Eu3GaP3 (Cmce): calculated and measured properties

Volume. Experiment gives 25.75 Å³/atom (diffraction). Calculations give 24.26 Å³/atom with r2SCAN+rVV10 and 26.13 Å³/atom with PBE+U.